DFT results

## AlBN2, (11-20) slab, about 7 Å thick (on the ordered crystal's own axes), with Sc for the outermost Al
optB88-vdW results
electron affinity: 1.68 eV

## Ge3Si2C (Imm2), Bi-for-Ge substitution (Bi(Ge)) (next to 2 C), 16.7% Bi
PBE+D3(BJ) results
density of states within about 0.4 eV of the Fermi level: 0.155 states/eV per atom

## (001) wolframite indium orthoniobate surface, 10.3 Å film
DFT-r2SCAN results
surface energy: 1.37 J/m2

## (10-10) AgAl surface (P-3m1), 5.1 Å film
WC results
work function: 4.37 eV

## (001) PdSbTe surface (P2_13), 10.0 Å film
PET-MAD-S 1.6 (machine-learned potential) results
surface energy: 0.40 J/m2

## MgZn3 (P6_3/mmc)
DFT-r2SCAN results
volume: 15.5 Å³/atom

## Mg2CdO3 (C2/m), P-for-O substitution (P(O)) (next to 2 Cd and 4 Mg), 5.56% P
vdW-DF results
net spin moment of the cell: 1 μB
largest spin moment on one atom: 0.453 μB

## WMoS2Se2 (P-6m2)
HSE06@PBE results
calculated widest gap near the Fermi level: 1.091 eV
calculated gap between filled and empty levels: 1.091 eV
experiment: WMoS2Se2 (alloy, P63/mmc): optical gap = 1.74 eV (nanostructure, UV-Vis absorbance)

## MnFeTe2 (P-3m1)
DFT (LDA) results
magnetic moment: 1.14 μB/atom

## Mn2VSbTe5 (P3m1)
PBE+D3(BJ) results
formation energy: -0.14 eV/atom

## Cd2SeTe (P-4m2), neutral Te interstitial (Te(i)), 32-atom cell, from the pure elements
DFT-PBEsol results
formation energy: 1.48 eV

## (111) antifluorite disodium telluride surface, 8.2 Å film
revPBE results
ionization potential: 4.04 eV

## MgCdSn2O6 (R3), Cu-for-Mg substitution (Cu(Mg)), 1 in 4
DFT-PBE results
lattice constant a: 5.460 Å
lattice constant c: 14.64 Å
mean distance from the doped site to its 6 nearest neighbours: 2.184 Å
change in volume per atom: 0.155 %

## HfSn2S4Se2 (P3m1), neutral Se vacancy (next to 3 Hf), 36-atom cell
PBE+D3(BJ) results
mean outward shift of the defect site's first shell of neighbours: 0.065 Å
largest shift of a host atom: 0.066 Å

## caesium graphite (CsC8) (P6/mmm), (10-10)-oriented surface, 12.9 Å film
DFT-PBEsol results
work function: 2.88 eV

## Ge5Si2C (P3m1)
DFT-PBE results
density of states within about 0.4 eV of the Fermi level: 0.099 states/eV per atom